[DFT-r2SCAN] InN6Sc4Y (space group #8), -1% isotropic strain within the (100) plane: unit-cell parameter a = 14.26 Å, b-axis length = 3.230 Å, lattice constant c = 6.447 Å, crystal density = 5.363 g/cm^3, average nearest-neighbour interatomic distance = 2.248 Å, minimum first-shell distance around N = 2.218 Å
[DFT-r2SCAN] K3NaCr2O8 (space group P-3m1), at 3 GPa: unit-cell parameter a = 5.670 Å, lattice constant c = 7.348 Å, crystal density = 3.021 g/cm^3, average nearest-neighbour interatomic distance = 1.900 Å, minimum first-shell distance around Na = 2.272 Å, maximum first-shell Na–neighbour separation r_max = 2.272 Å [experimental value: K3NaCr2O8 (hexagonal, P-3m1) at ambient pressure: density 2.767 g/cm³; K3NaCr2O8 (P-3m1) at ambient pressure: a = 5.857, c = 7.521 Å (X-ray diffraction)]